Simulation summary

When beta-cristobalite silicon(IV) oxide [I-42d] (+2.4% shear strain between [110] and [001]) is calculated with r2SCAN meta-GGA, the lowest optical-branch frequency at the BZ center (negative for an imaginary mode) is 135.2 1/cm and the average lattice thermal conductivity at 300 K is 11.06 W/m·K. Experimentally, unstrained SiO2 (amorphous, fused quartz) has a thermal conductivity of 1.38 W/(m K) (300 K).
We ran GGA-PBEsol on MgCdZnSe3 [Cm] and found that its calculated electronic band gap is 1.06 eV.
We ran PET-OMat-S (machine-learned potential) on A15 Nb3Rh (+0.5% uniaxial strain along [110]) and found that its volume per atom is 17.3 Å3/atom. As measured, unstrained Nb3Rh (Pm-3n) has a volume of 16.73 Å³/atom (diffraction).
When Ba2BeN2 [I4/mmm] (+0.75% uniaxial strain along [100]) is calculated with r2SCAN meta-GGA, the lowest optical-branch frequency at the BZ center (negative for an imaginary mode) is 72.28 1/cm.
We ran r2SCAN meta-GGA on MgCuP [P4/nmm] and found that its bulk modulus B is 104 GPa.
When diyttrium dioxide sulfide [C2/c] (on the lattice of Bi2O2S) is calculated with vdW-DF2, the calculated electronic band gap is 2.04 eV. When unstrained Y2O2S (P-3m1) is measured, the band gap is 4.7 eV.
We ran LDA (VWN) on Li2CaOTe [P4/mmm] and found that its electron effective mass is 0.31 mₑ.
When ordered Ga0.25Al0.75N [Amm2] is calculated with HSE06 hybrid DFT, the calculated direct band gap is 4.495 eV. In experiments on Ga0.25Al0.75N (alloy, wurtzite, P63mc), the band gap is 5.25 eV (film, 300 K, deep-UV photoluminescence).
When CaCuPtSi2 [I-4m2] (+2.4% biaxial strain in the (001) plane) is calculated with HSEsol, the calculated electronic band gap is 0.00 eV.
When PbGe2Si2 [Imm2] (on the lattice of SnGe2Si2) is calculated with DFT-LDA, the density of states N(E) averaged over approximately EF ± 0.2 eV is 0.079 states/eV per atom.
We ran EAM (force field) on nickel monoaluminide [Pmmn] (remark: doubtful: it relaxed to a cell whose proportions differ from the given one's by over 8%; without LO-TO splitting) and found that its ω_max(Γ) is 290 1/cm.
We ran r2SCAN meta-GGA on WTi2TaC4 [R3m] (on the lattice of WTi2VC4) and found that its mean nearest-neighbour (NN) spacing is 2.139 Å and its mean Ta-site bond distance (CN = 6) is 2.169 Å.